AlV in P-6m2 by LDA => volume per atom 14 A^3/atom
B3P2Sb in Imm2 by MACE-MPA-0 (machine-learned potential) => volume per atom 14 A^3/atom
ThRu2Ge2 in I4/mmm by PET-OMat-S (machine-learned potential) => volume per atom 19 A^3/atom
MgReSbBi in I4/mmm, pressure: 3 GPa by optB88-vdW => volume per atom 23 A^3/atom
SbNbO4 in P2_1/c, P21/c before relaxation by PBEsol => volume per atom 14 A^3/atom; vs lab value: SbNbO4 (Pna21): volume 13.47 Å³/atom (diffraction)
intermetallic TaW in Cmmm by MACE-MPA-0 (machine-learned potential) => volume per atom 17 A^3/atom
TiSF2 in P4/mmm by r2SCAN+SOC => volume per atom 17 A^3/atom
LiLaTi2O6 in I-42m, at 9 GPa by PBEsol => volume per atom 11 A^3/atom
wurtzite ZnSe in P6_3mc by revPBE => volume per atom 24 A^3/atom; vs lab value: volume 22.39 Å³/atom (diffraction)
magnesium zinc oxide Mg3Zn5O8 in Cm by PET-OMat-S+D3(BJ) (machine-learned potential) => volume per atom 12 A^3/atom
titanium tungsten niobium carbide TiW2NbC4 in Pmm2 by r2SCAN => volume per atom 11 A^3/atom
lanthanum scandium aluminum oxide La2ScAlO6 in R-3, -0.8% equibiaxial strain in (0001) by PBEsol => volume per atom 12 A^3/atom
silver gold antimonide Ag3Au3Sb2 in R3m, pressure: 16 GPa by PBEsol => volume per atom 17 A^3/atom
cesium copper titanium selenide Cs2Cu2TiSe4 in P4_2/mcm, pressure: 2 GPa by CHGNet 0.3.0 (machine-learned potential) => volume per atom 26 A^3/atom; vs lab value: Cs2Cu2TiSe4 (P42/mcm) at ambient pressure: volume 27.08 Å³/atom (153 K, diffraction)
L12 FePd3 in Pm-3m, +0.8% biaxial strain in the (110) plane by PBEsol => volume per atom 14 A^3/atom
potassium platinum carbide K2PtC2 in P-3m1, +1% equibiaxial strain in (0001) by PBEsol => volume per atom 24 A^3/atom
Ta in Im-3m by r2SCAN => volume per atom 18 A^3/atom; vs lab value: volume 18.06 Å³/atom (diffraction)
B20 CoSi in P213 by r2SCAN => volume per atom 11 A^3/atom
W5Si3 in I4/mcm by PBEsol => volume per atom 14 A^3/atom
Pb2SnS3 in Immm by r2SCAN => volume per atom 26 A^3/atom
Nb2CuCo in P4/mmm, -1% uniaxial strain along [110] by PBE => volume per atom 15 A^3/atom
SiC in P-6m2 by PBEsol => volume per atom 9 A^3/atom; vs lab value: SiC (R3m): volume 10.34 Å³/atom (diffraction)
tin germanide Sn5Ge11 in Pmm2 by MACE-MPA-0 (machine-learned potential) => volume per atom 27 A^3/atom
beta-Si3N4 in P6_3/m, +1.2% equibiaxial strain in (0001) by PBEsol => volume per atom 11 A^3/atom; vs lab value: unstrained Si3N4 (P63/m): volume 10.39 Å³/atom (150 K, diffraction)
ZrSi5N8 in I-4, +1.6% uniaxial deformation along [100] by PET-OMAD-S (machine-learned potential) => volume per atom 10 A^3/atom
Na2Re2AsP in P4mm, +3% equibiaxial strain in (001) by PBE => volume per atom 20 A^3/atom
intermetallic CoRu in R-3m by MACE-MPA-0 (machine-learned potential) (remark: not the ground state) => volume per atom 13 A^3/atom
brownmillerite Ba2In2O5, -2.25% uniaxial deformation along [100] by PBEsol => volume per atom 17 A^3/atom; vs lab value: unstrained Ba2In2O5 (Ima2): volume 16.97 Å³/atom (diffraction)
BaYbPBr in R3m by MACE-MPA-0+D3(BJ) (machine-learned potential) => volume per atom 31 A^3/atom
InGaSb2N4 in Pm by PBEsol => volume per atom 16 A^3/atom
indium gallium nitride InGa2N3 in P3m1, +2% equibiaxial strain in (0001) by PET-OMAD-S+D3(BJ) (machine-learned potential) => volume per atom 13 A^3/atom
CuPt-ordered InAlP2 in R3m, -4.5% biaxial strain in the (0001) plane by GFN1-xTB (tight binding) => volume per atom 22 A^3/atom